Simulation summary

PBE gives a tetragonal TaWO4(110) slab [I41md] (film thickness 4.9 Å) a density of states within about 0.2 eV of the Fermi level of 0.371 states/eV per atom.

r2SCAN+rVV10 gives a sheet of TiIrBr6 [C2] (1 layer) a largest spin moment on one atom of 0.896 μB.

PBEsol gives a neutral vacancy in cubic platinum (Pt) [Fm-3m] (27 atoms/cell) a density of states within about 0.4 eV of the Fermi level of 1.381 states/eV per atom.

rev-vdW-DF2 gives a trigonal TaMoN2(10-10) slab [P-3m1] (film thickness 7.5 Å) (remark: doubtful: it includes the strain energy of another functional's geometry) a surface energy of 2.49 J/m2.

LDA predicts that a neutral Ag vacancy (next to 8 Ag and 4 Sb) in Ag9InSnSb [P4mm] (24-atom cell, from the pure elements) (remark: doubtful: it includes the strain energy of another functional's geometry) has a formation energy of 0.90 eV.

WC predicts that As substituting for Ge in GeSi7 [R3] (1 in 4) (remark: doubtful: it includes the strain energy of another functional's geometry) has a substitution energy of 0.09 eV.

PW91 gives a B4 magnesium selenide(11-20) slab (film thickness 8.4 Å) a surface energy of 0.45 J/m2.

PBE gives a monoclinic La4Y2O9(100) slab [C2/m] (film thickness 13.5 Å) a mean distance to the nearest neighbour of 2.293 Å, a distance between the film's outermost nuclei of 12.83 Å and a shortest distance between two atoms of 2.140 Å.

PBEsol gives a neutral Mn vacancy defect in orthorhombic Li2MnF4 [Cmmm] (28-atom host supercell, chemical potentials taken from the elemental phases) a formation energy of 2.58 eV.

HSEsol predicts that the (010) face of orthorhombic bismuth selenide iodide (BiSeI) [Pnma] (film thickness 4.2 Å) has an electron affinity of 3.86 eV. In experiments on BiSeI (Pnma), the electron affinity is 4.1 eV (film, UPS ionisation energy minus the measured optical gap).

PBEsol predicts that a monoclinic CoPdSi2(001) slab [P21] (film thickness 4.6 Å) has a density of states within about 0.2 eV of the Fermi level of 0.519 states/eV per atom.

PBE gives orthorhombic Au2Ag7Sn3 [Amm2] (remark: doubtful: it includes the strain energy of another functional's geometry) a formation energy of 0.07 eV/atom.